Simulation summary

## RbK₂AgBr₄ (No. 63)
r2SCAN+rVV10 results
formation energy: -1.6 eV per atom

## Cu₃Al (No. 166)
DFT (r2SCAN) results
formation energy: -0.1 eV per atom
lab value: Cu3Al (phase not stated): formation enthalpy -16.8 kcal/mol (298 K)

## Eu₃Rh₂H₁₂ (No. 164)
DFT (r2SCAN) results
formation energy: -0.6 eV per atom

## Ba₅Zn₂In (No. 140)
DFT (r2SCAN) results
formation energy: -0.3 eV per atom

## Ni14PtAl (Amm2)
DFT (r2SCAN) results
formation energy: -0.1 eV per atom

## C₂₄H₂₄I₂S₂Si₂ (No. 2)
r2SCAN+rVV10 results
formation energy: 0.0 eV per atom

## KTlBe₂F₈ (No. 12)
DFT (r2SCAN) results
formation energy: -2.9 eV per atom

## NaAlTa(PO₄)₃ (No. 161)
DFT (r2SCAN) results
formation energy: -2.7 eV per atom

## CaZn₅Ga₇ (No. 44)
DFT (r2SCAN) results
formation energy: -0.1 eV per atom

## Ti₃Rh₄In (No. 51)
DFT (r2SCAN) results
formation energy: -0.8 eV per atom

## TlAgSe (P-6m2)
r2SCAN+rVV10 results
formation energy: -0.3 eV per atom
lab value: TlAgSe (Pnma): formation enthalpy -74.3 kJ/mol (298 K, EMF)

## K₂PaTeO₆ (No. 99)
DFT (r2SCAN) results
formation energy: -2.3 eV per atom

## NiNF (No. 164)
r2SCAN+rVV10 results
formation energy: -1.0 eV per atom

## Sc2HfZrN4 (P2/m)
DFT (r2SCAN) results
formation energy: -2.1 eV per atom

## Ba3AgTl2 (Cmmm)
DFT (r2SCAN) results
formation energy: -0.4 eV per atom

## YFeSi₂ (No. 11)
DFT (r2SCAN) results
formation energy: -0.6 eV per atom